{"formula": "CsNb2O5F", "sg": "Cc", "xc": "r²SCAN", "cell volume per atom [A^3/atom]": 16.4}
{"formula": "dilithium molybdate", "sg": "C2/c, No. 15", "xc": "r2SCAN+rVV10", "cell volume per atom [A^3/atom]": 9.8, "measured": "Li2MoO4 (R-3): volume = 13.49 Å³/atom (150 K, diffraction)"}
{"formula": "LaBa2SbO6", "sg": "R-3, No. 148", "xc": "PBEsol", "cell volume per atom [A^3/atom]": 15.9}
{"formula": "Cs2Nb3Sn5Br", "sg": "P-6m2", "xc": "r²SCAN", "cell volume per atom [A^3/atom]": 36.5}
{"formula": "cubic Laves phase Al2Sr", "xc": "r²SCAN", "cell volume per atom [A^3/atom]": 23.5}
{"formula": "SrCsH3", "sg": "Pm-3m, No. 221", "xc": "r²SCAN", "cell volume per atom [A^3/atom]": 23.0}
{"formula": "Cs2TiMo3O12", "sg": "R3", "xc": "BEEF-vdW", "cell volume per atom [A^3/atom]": 16.2}
{"formula": "CdZnTe2", "sg": "P-4m2", "xc": "r²SCAN", "cell volume per atom [A^3/atom]": 31.8}
{"formula": "TiNd2O2N2", "sg": "Cmce, No. 64", "case": "no spin", "xc": "r²SCAN", "cell volume per atom [A^3/atom]": 13.6}
{"formula": "zinc nitride fluoride", "sg": "P212121, No. 19", "xc": "r2SCAN+rVV10", "cell volume per atom [A^3/atom]": 13.7}
{"formula": "Pb4Pt3K", "sg": "R-3m, No. 166", "xc": "r²SCAN", "cell volume per atom [A^3/atom]": 30.4}
{"formula": "In2NiMg", "sg": "Cmcm, No. 63", "xc": "r²SCAN", "cell volume per atom [A^3/atom]": 19.1}
{"formula": "AuGeSb2Se5", "sg": "P2/m", "xc": "r2SCAN+rVV10", "cell volume per atom [A^3/atom]": 25.9}
{"formula": "In3La", "sg": "Pm-3m, No. 221", "xc": "r²SCAN", "cell volume per atom [A^3/atom]": 27.1}
{"formula": "AgKO", "sg": "I4/mmm, No. 139", "xc": "r2SCAN+rVV10", "cell volume per atom [A^3/atom]": 21.4, "measured": "volume = 22.40 Å³/atom (diffraction)"}
{"formula": "VCuNa2S4", "sg": "P-42m, No. 111", "xc": "r2SCAN+rVV10", "cell volume per atom [A^3/atom]": 30.5}